Formula	Symmetry	Case	Method	Remark	Result	experiment
cubic perovskite KMgF3	Pm-3m	Cu substituting for Mg, 1 in 7	PBE	-	lattice constant a 4.058 Å; mean distance from the doped site to its 6 nearest neighbours 2.059 Å; change in volume per atom 0.584 %	-
α-GeSe	Pnma	sheet, 2 layers	LDA	-	electron affinity 3.8 eV	GeSe (Pnma): electron affinity 4.27 eV (ionisation energy less the band gap)
TaWN2	Pmm2	neutral Ta vacancy, 32-atom cell	r2SCAN	-	density of states within about 0.4 eV of the Fermi level 0.261 states/eV per atom	-
Al3PAsSb	Cm	-	PBEsol	-	shortest distance between two atoms 2.373 Å	-
B2 ScRu (110)	-	film thickness 4.5 Å	PBEsol	doubtful: it includes the strain energy of another functional's geometry	surface energy 2.2 J/m2	-
Mg2PBr	R3m	(11-20) surface, 16.9 Å film	PBE+D3(BJ)	-	electron affinity 4.2 eV	-
Mn2Fe2Co (100)	C2/m	film thickness 17.2 Å	PET-OMat-S (machine-learned potential)	-	surface energy 2.7 J/m2	-
Ti3VSi2Ge2	Pmmm	Sn_{Ge} defect, 1 of 8 replaced	PBE	-	substitution energy 1.0 eV	-